ScAuSTe [R3m, no. 160] by PBE+D3(BJ) (remark: doubtful) → cell parameter along the c axis 19.89 angstrom
PtSb [P63/mmc, no. 194], at 7.5 GPa by PBEsol → density of states within about 0.2 eV of the Fermi energy 0.402 states/eV per atom, average Fermi velocity 7.825 10⁵ m/s
In2Sc3N5 [R-3m, no. 166] by PBEsol → electron effective mass m* 0.60 m_0
Al4P3As [R3m, no. 160], -1% uniaxial strain parallel to [1-100] by r²SCAN+D3(BJ) → computed band gap 1.55 eV
AlGaN2 [P3m1, no. 156], +2% uniaxial strain parallel to [0001] by LDA → electron effective mass m* 0.26 m_0
barium fluorogermanate [R-3m, no. 166], biaxially strained by +2.4% in the (0001) plane by WC → volume 14.4 Å³ per atom; vs experimental value: unstrained BaGeF6 (R-3m): volume 13.63 Å³/atom (diffraction)
SnPbO2, ultrathin sheet, +0.8% equibiaxial in-plane strain by PBE → energy relative to the unstrained structure 0.786 meV/atom, avg. in-plane σ_2D (tension > 0) 0.475 N/m
NbTaLi2O6 [R3, no. 146], biaxially strained by +2.25% in the (11-20) plane by HSE06@PBE → computed direct band gap 5.319 eV
GeRuSi [F-43m, no. 216] by PBEsol → heat of formation -0.14 eV per atom
In4P2AsSb [Pm, no. 6] by PBE (remark: doubtful) → G_Hill 24.54 GPa, aggregate Young's modulus Y (VRH) 63.04 GPa, Poisson's ratio from the Hill-averaged bulk and shear moduli 0.285, theoretical Vickers hardness (H_v, empirical model) 3.705 GPa, longitudinal sound speed in the polycrystalline material 4.027 km/s, polycrystalline shear wave velocity 2.210 km/s
germanium ditelluride [P42/nmc, no. 137] by optB86b-vdW → density of states within about 0.2 eV of the Fermi energy 0.395 states/eV per atom
W3Al [Fm-3m, no. 225] by PBE → density of states within about 0.2 eV of the Fermi energy 0.800 states/eV per atom, average Fermi velocity 4.867 10⁵ m/s